First-principles data

According to PET-MAD-S 1.6 (machine-learned potential), tetragonal AuAlTe₂ (I4̄2d) (remark: without LO-TO splitting) has a highest-frequency Γ mode without LO–TO splitting of 308 cm-1.

At the DFT-r2SCAN level, Cs2ScAlTe4 (C2) (remark: without LO-TO splitting) shows a highest-frequency Γ mode without LO–TO splitting of 339 cm-1.

According to DFT-PBEsol, monoclinic In₂Al₂N₃As (Cm) (remark: without LO-TO splitting) has a highest-frequency Γ mode without LO–TO splitting of 663 cm-1.

According to PET-OMat-S (machine-learned potential), monoclinic Cu₃In₂AlO₆ (C2/m) (remark: without LO-TO splitting) has a highest-frequency Γ mode without LO–TO splitting of 668 cm-1.

At the DFT-PBEsol level, B3N2P (C222) (remark: without LO-TO splitting) shows a highest-frequency Γ mode without LO–TO splitting of 1092 cm-1.

At the BEEF-vdW level, ScBi2S4Br (C2/m) (remark: without LO-TO splitting) shows a highest-frequency Γ mode without LO–TO splitting of 289 cm-1.

According to PET-OMAD-S (machine-learned potential), M-yttrium orthotantalate (C2/c) (uniaxial strain ε = +3% along [100]) (remark: without LO-TO splitting) has a highest-frequency Γ mode without LO–TO splitting of 790 cm-1. Measurements on unstrained YTaO4 (C2/c) find a highest zone-centre phonon of 825 cm⁻¹ (powder, Raman at room temperature).

At the DFT-r2SCAN level, tetragonal AgCuCdSnSe₄ (I4̄) (remark: without LO-TO splitting) shows a highest-frequency Γ mode without LO–TO splitting of 224 cm-1.

According to PET-OMat-S (machine-learned potential), Ba2Pt3Ga (Pmm2) (remark: without LO-TO splitting) has a highest-frequency Γ mode without LO–TO splitting of 191 cm-1.

According to HISS, tetragonal Li₂BeSiTe₄ (I4̄) (remark: without LO-TO splitting) has a highest-frequency Γ mode without LO–TO splitting of 453 cm-1.

According to rVV10, trigonal HfSn₃S₇Se (P3m1) (remark: without LO-TO splitting) has a highest-frequency Γ mode without LO–TO splitting of 330 cm-1.

At the DFT-HSE06 level, Sr2Cu3Ge (R-3m) (remark: without LO-TO splitting) shows a highest-frequency Γ mode without LO–TO splitting of 151 cm-1.

At the DFT-r2SCAN level, tetragonal K₂CdSnS₄ (I4̄) (remark: without LO-TO splitting) shows a highest-frequency Γ mode without LO–TO splitting of 353 cm-1.

At the PET-OMAD-S (machine-learned potential) level, HfPbGe2O8 (Cmmm) (remark: without LO-TO splitting) shows a highest-frequency Γ mode without LO–TO splitting of 766 cm-1.

According to DFT-PBEsol, rhombohedral GaAl₃BP₅ (R3m) (-2% (0001) biaxial strain) (remark: without LO-TO splitting) has a highest-frequency Γ mode without LO–TO splitting of 718 cm-1.

According to DFT-r2SCAN, trigonal LiZrSe₂ (P3̄m1) (uniaxial strain ε = -1.5% along [0001]) (remark: without LO-TO splitting) has a highest-frequency Γ mode without LO–TO splitting of 337 cm-1.